According to HSE06, rhombohedral FeAl₃O₆ (R3) has a volume of 8.9 Å³ per atom.
According to r2SCAN+D4, trigonal Bi₂Se (P3̄m1) has a volume of 32.1 Å³ per atom.
According to r2SCAN, cubic IrInSb (F4̄3m) has a volume of 21.5 Å³ per atom.
At the r2SCAN+U level, orthorhombic Ni₃₁MnO₃₂ (Pmmm) shows a volume of 9.2 Å³ per atom.
According to r2SCAN+rVV10, tetragonal Cu₆Al₅IrTe₁₂ (I4̄) has a volume of 26.7 Å³ per atom.
At the r2SCAN level, tetragonal Ho₂InGe₂ (P4/mbm) shows a volume of 22.3 Å³ per atom. In the lab, it shows a volume of 21.81 Å³/atom (120 K, diffraction).
According to r2SCAN, hexagonal LiSrSb (P6₃/mmc) has a volume of 28.2 Å³ per atom. When LiSrSb (Pnma) is measured, the volume is 27.29 Å³/atom (diffraction).
According to r2SCANh, Ag16UHfTa14O48 (R3) has a volume of 12.2 Å³ per atom.